Calculated properties

According to HSEsol, orthorhombic silver metagermanate (space group Imm2, orthorhombic) has a theoretical minimum vertical band gap of 1.355 eV.
At the HSE06 level, monoclinic ZrHf₂SeS₅ (space group Cm, monoclinic) shows a theoretical minimum vertical band gap of 2.298 eV.
According to HSE03, monoclinic SrCd₂F₆ (space group C2/m, monoclinic) has a theoretical minimum vertical band gap of 5.807 eV.
According to HSE06, Ruddlesden-Popper distrontium stannate (space group I4/mmm, tetragonal) (under uniaxial strain of -3% in the [110] direction, other dimensions fixed) has a theoretical minimum vertical band gap of 5.177 eV, an energy relative to the unstrained structure of 9.216 meV per atom and a tension-positive uniaxial stress of -6.715 GPa. As measured, unstrained Sr2SnO4 (Cmce) has an optical gap of 4.6 eV (roughly, at an unstated temperature, by optical absorption).
According to HSE06, Pb6SSe4Te (space group P3m1) (+1.2% biaxial strain in the (0001) plane) has a theoretical minimum vertical band gap of 0.870 eV, an energy relative to the unstrained structure of 1.971 meV per atom and a mean biaxial stress (tension positive) of 0.886 GPa.
At the LDA level, Y4Ag4Se3STe4 (space group Pm) (+1.8% shear strain between [001] and [010]) shows a theoretical minimum vertical band gap of 1.432 eV.
At the HSE06+D3 level, monoclinic ethenetetracarbonitrile (space group P2₁/c, monoclinic) (at 2 GPa) shows a theoretical minimum vertical band gap of 3.003 eV.
At the evGW0@r2SCAN level, rhombohedral AgCl₃ (space group R3̄m, rhombohedral) shows a theoretical minimum vertical band gap of 2.533 eV.
According to PBEsol+D3(BJ), monoclinic Rb₂Ga₂As₂O (space group C2/m, monoclinic) (at the lattice parameters of Rb₂In₂As₂O) has a theoretical minimum vertical band gap of 0.662 eV.
According to r2SCAN+D4+SOC, triclinic C₆H₆N₂O₂Te (space group P1̄, triclinic) (at 2 GPa) has a theoretical minimum vertical band gap of 2.219 eV.
According to HSE06, monoclinic La₂AlLuO₆ (space group Pm, monoclinic) has a theoretical minimum vertical band gap of 5.024 eV.
At the r2SCAN+D3(BJ) level, triclinic C₂₂H₃₂O₄ (space group P1̄, triclinic) shows a theoretical minimum vertical band gap of 3.147 eV.
According to r2SCAN+D3(BJ), triclinic C₁₀H₅ClS₃ (space group P1̄, triclinic) has a theoretical minimum vertical band gap of 1.153 eV.
At the SCAN level, CaAgTeF (space group P4/nmm) (+1% uniaxial strain along [001]) shows a theoretical minimum vertical band gap of 1.646 eV.
At the HSE06@PBE level, orthorhombic HfZrO₂Se₂ (space group Pmm2, orthorhombic) (at 5 GPa) shows a theoretical minimum vertical band gap of 1.830 eV.
According to r2SCAN, monoclinic potassium tetrachloroplumbate(II) (space group C2/m, monoclinic) ((001) in-plane biaxial strain of +1.6%) has a theoretical minimum vertical band gap of 3.866 eV.